Calculations on rutile GeO2 (P42/mnm, tetragonal) (strained +2.25% in shear between [100] and [001]) with rigid-ion Morse (force field) (remark: without LO-TO splitting) yield a highest Γ-point phonon frequency of 975 cm-1. Experimentally, unstrained GeO2 (rutile-type, P42/mnm) has a highest zone-centre phonon of 873 cm⁻¹ (300 K, micro-Raman spectroscopy).

Calculations on Cd3ZnS4 (P-43m, cubic) (at a pressure of 6 GPa) with LDA (remark: without LO-TO splitting) yield a highest Γ-point phonon frequency of 343 cm-1.

Calculations on YF3 (Pm-3m) with PBE (remark: without LO-TO splitting) yield a highest Γ-point phonon frequency of 406 cm-1. Experiment gives YF3 (Pnma) a highest zone-centre phonon of 514 cm⁻¹ (295 K, polarized Raman).

Calculations on HfZrO4 (Pc, monoclinic) ((001)-plane biaxial strain: -0.8%) with PBEsol (remark: without LO-TO splitting) yield a highest Γ-point phonon frequency of 728 cm-1.

With PBE, we obtain for TiSiO4 (Cmmm, orthorhombic) ((010)-plane biaxial strain: +1.5%) (remark: without LO-TO splitting) a highest Γ-point phonon frequency of 808 cm-1.

Calculations on Ta8CN7 (Pm) with PET-MAD-S 1.6 (machine-learned potential) (remark: without LO-TO splitting) yield a highest Γ-point phonon frequency of 722 cm-1.

Calculations on AgCu2Sb (F-43m, cubic) with PBEsol (remark: without LO-TO splitting) yield a highest Γ-point phonon frequency of 130 cm-1.

Calculations on Cs2PdF6 (Fm-3m, cubic) with r2SCAN (remark: without LO-TO splitting) yield a highest Γ-point phonon frequency of 588 cm-1.

With rigid-ion Morse (force field), we obtain for Sn3SiO8 (R-3, rhombohedral) (remark: without LO-TO splitting) a highest Γ-point phonon frequency of 827 cm-1.

With PBE, we obtain for TaNbN2 (Pmm2, orthorhombic) (remark: without LO-TO splitting) a highest Γ-point phonon frequency of 572 cm-1.

Calculations on LaAlO3 (I4/mcm, tetragonal) (uniaxial strain ε = -3% along [001]) with PBE (remark: without LO-TO splitting) yield a highest Γ-point phonon frequency of 762 cm-1.

Calculations on ZnZrBr6 (R-3, rhombohedral) with PET-OMat-S (machine-learned potential) (remark: without LO-TO splitting) yield a highest Γ-point phonon frequency of 199 cm-1.

With SevenNet-l3i5 (machine-learned potential), we obtain for NiAs-type NiTe (P63/mmc) (-1% biaxial strain in the (0001) plane) (remark: without LO-TO splitting) a highest Γ-point phonon frequency of 218 cm-1.

Calculations on In2GaAlO6 (P-6m2, hexagonal) (at a pressure of 6 GPa) with SevenNet-l3i5 (machine-learned potential) (remark: without LO-TO splitting) yield a highest Γ-point phonon frequency of 705 cm-1.

With PBEsol, we obtain for rock-salt RbH (Fm-3m) (remark: without LO-TO splitting) a highest Γ-point phonon frequency of 434 cm-1.

Calculations on half-Heusler MgAuSn (F-43m, cubic) (at a pressure of 4.5 GPa) with PET-MAD-S 1.6 (machine-learned potential) (remark: without LO-TO splitting) yield a highest Γ-point phonon frequency of 238 cm-1.

Calculations on InAsAl2N4 (P-42m) with PBEsol (remark: without LO-TO splitting) yield a highest Γ-point phonon frequency of 639 cm-1.

With PET-OMat-S (machine-learned potential), we obtain for MnCoPtNi (Pmmm, orthorhombic) (remark: without LO-TO splitting) a highest Γ-point phonon frequency of 243 cm-1.

Calculations on Bi2OSI2 (P-4m2) with PBE+D3(BJ) (remark: without LO-TO splitting) yield a highest Γ-point phonon frequency of 331 cm-1.

With MACE-MPA-0 (machine-learned potential), we obtain for Sn2SbNbO6 (Amm2, orthorhombic) (remark: without LO-TO splitting) a highest Γ-point phonon frequency of 713 cm-1.

Calculations on a two-dimensional (2D) nanosheet of Bi2Te2S (uniaxially strained by +3.6% along a shortest lattice vector) with r2SCAN (remark: without LO-TO splitting) yield a highest Γ-point phonon frequency of 223 cm-1.

With PBEsol, we obtain for α-CsPbI3 (Pm-3m, cubic) (at a pressure of 1 GPa) (remark: without LO-TO splitting) a highest Γ-point phonon frequency of 97 cm-1.

Calculations on CeCuSnH (P-3m1, trigonal) with SevenNet-l3i5+D3(BJ) (machine-learned potential) (remark: without LO-TO splitting) yield a highest Γ-point phonon frequency of 1078 cm-1.

Calculations on K2CdSe2O6 (R-3m, rhombohedral) ((0001)-plane biaxial strain: -0.5%) with PBE (remark: without LO-TO splitting) yield a highest Γ-point phonon frequency of 778 cm-1.

With PBE, we obtain for ScAlP2 (P3m1, trigonal) (remark: without LO-TO splitting) a highest Γ-point phonon frequency of 380 cm-1.

Calculations on LuAgS2 (I41/amd, tetragonal) ((100)-plane biaxial strain: -1.6%) with PET-OMat-S (machine-learned potential) (remark: without LO-TO splitting) yield a highest Γ-point phonon frequency of 314 cm-1.

With PET-OMat-S (machine-learned potential), we obtain for VIn3O6 (R3, rhombohedral) (remark: without LO-TO splitting) a highest Γ-point phonon frequency of 596 cm-1.

With PET-OMat-S (machine-learned potential), we obtain for HgZnS2 (P3m1) (remark: without LO-TO splitting) a highest Γ-point phonon frequency of 316 cm-1.

With SevenNet-l3i5 (machine-learned potential), we obtain for PbAl2SnO6 (P-3m1, trigonal) (remark: without LO-TO splitting) a highest Γ-point phonon frequency of 762 cm-1.

Calculations on YInAlN3 (C2/m, monoclinic) with PET-OMat-S+D3(BJ) (machine-learned potential) (remark: without LO-TO splitting) yield a highest Γ-point phonon frequency of 626 cm-1.

With PBEsol, we obtain for tetragonal PbTiO3 (uniaxial strain ε = +2.4% along [110]) (remark: doubtful; without LO-TO splitting) a highest Γ-point phonon frequency of 620 cm-1. Experimentally, unstrained PbTiO3 (tetragonal, P4mm) has a highest zone-centre phonon of 794 cm⁻¹ (single crystal, A1(LO3) mode, Raman).

With PW91, we obtain for a two-dimensional (2D) nanosheet of HfSSe (under an in-plane biaxial strain of +2.4%) (remark: without LO-TO splitting) a highest Γ-point phonon frequency of 286 cm-1.